First-principles data

We ran HSE06 hybrid DFT on orthorhombic perovskite samarium scandate (remark: 4f levels left out) and found that its calculated minimum direct band gap is 6.26 eV and its calculated SOC-corrected band gap is 6.25 eV. As measured, SmScO3 (Pnma) has a band gap of 5.55 eV (film, ellipsometry).
We ran HSE06 hybrid DFT on wurtzite-derived orthorhombic zinc tin nitride (space group Pna2₁) and found that its calculated minimum direct band gap is 1.36 eV.
We ran HSE06 hybrid DFT on Ca6ZrO8 (space group Fm-3m) and found that its calculated minimum direct band gap is 5.78 eV, its D_calc is 3.51 g/cm3 and its E_compound − E_competing phases is 6 meV per atom.
When wurtzite-stannite Cu₂ZnGeTe₄ is calculated with HSE06 hybrid DFT, the calculated minimum direct band gap is 0.64 eV.
When InGeO₃ (space group C2/m) is calculated with HSE06 hybrid DFT, the calculated minimum direct band gap is 4.19 eV and the calculated SOC-corrected band gap is 4.05 eV.
When K₂SnAs₂S₆ (space group P3̄) is calculated with HSE06 hybrid DFT, the calculated minimum direct band gap is 2.22 eV.
We ran HSE06 hybrid DFT on In₄Sb₃P (space group I4̄2m) and found that its calculated minimum direct band gap is 0.50 eV.
We ran HSE06 hybrid DFT on Mg₃ZnO₄ (space group Pm3̄m) and found that its calculated minimum direct band gap is 5.29 eV, its D_calc is 4.46 g/cm3 and its E_compound − E_competing phases is 30 meV per atom.
We ran HSE06+D3 on zirconium diiodide (ZrI₂) (space group R3m) and found that its calculated minimum direct band gap is 1.64 eV, its D_calc is 6.72 g/cm3 and its E_compound − E_competing phases is -81 meV per atom. As measured, ZrI2 (α (β-MoTe2 type), P21/m) has a band gap of 0.1 eV (approximate, electrical).
We ran HSE06 hybrid DFT on InGeS₃ (space group R3̄) and found that its calculated minimum direct band gap is 2.79 eV, its calculated SOC-corrected band gap is 2.24 eV, its D_calc is 3.77 g/cm3 and its E_compound − E_competing phases is 17 meV per atom.
When LaAuO₂ (space group R3̄m) is calculated with HSE06 hybrid DFT, the calculated minimum direct band gap is 3.82 eV.
When NaZn₂GaTe₄ (space group I4̄2m) is calculated with HSE06 hybrid DFT, the calculated minimum direct band gap is 1.87 eV, the calculated SOC-corrected band gap is 1.59 eV, the D_calc is 4.83 g/cm3 and the E_compound − E_competing phases is 40 meV per atom.
We ran HSE06 hybrid DFT on La4Ti3O12 (space group R-3) and found that its calculated minimum direct band gap is 4.57 eV and its calculated SOC-corrected band gap is 4.55 eV. In the lab, it shows an optical gap of 3.9 eV (at an unstated temperature, from a diffuse-reflectance Tauc plot, on a powder) and a band gap of 3.95 eV (powder, diffuse reflectance onset).
When CuGeAsS (space group R3m) is calculated with HSE06 hybrid DFT, the calculated minimum direct band gap is 0.45 eV and the calculated SOC-corrected band gap is 0.45 eV.
We ran HSE06 hybrid DFT on RbLaCdTe₃ (space group Cmcm) and found that its calculated minimum direct band gap is 2.40 eV.
We ran HSE06 hybrid DFT on ReAlGe (space group I4mm) and found that its calculated minimum direct band gap is 1.12 eV.
When Ti₃W₂O₁₂ (space group Pbcn) is calculated with HSE06 hybrid DFT, the calculated minimum direct band gap is 3.87 eV, the calculated SOC-corrected band gap is 3.75 eV, the D_calc is 4.18 g/cm3 and the E_compound − E_competing phases is 77 meV per atom.
When CuIn₃P₂S₂ (space group P4̄m2) is calculated with HSE06 hybrid DFT, the calculated minimum direct band gap is 1.02 eV.
We ran HSE06 hybrid DFT on C₁₄Cl₂F₈ (space group P2₁/c) and found that its calculated minimum direct band gap is 2.33 eV.
We ran HSE06 hybrid DFT on Zn₂Sn₂Sb₃P (space group C2) and found that its calculated minimum direct band gap is 0.64 eV.
We ran HSE06 hybrid DFT on ScV₃O₉ (space group P2₁/m) and found that its calculated minimum direct band gap is 4.17 eV, its D_calc is 3.80 g/cm3 and its E_compound − E_competing phases is 103 meV per atom.
When MgZn3S4 (space group P3m1) is calculated with HSE06 hybrid DFT, the calculated minimum direct band gap is 3.55 eV. In experiments on Zn0.75Mg0.25S (alloy, P63mc), the band gap is 3.95 eV (film, 300 K, optical transmission).
When KNaTe (space group Pnma) is calculated with HSE06 hybrid DFT, the calculated minimum direct band gap is 2.82 eV.
When KCuS (space group Pnma) is calculated with HSE06 hybrid DFT, the calculated minimum direct band gap is 2.98 eV.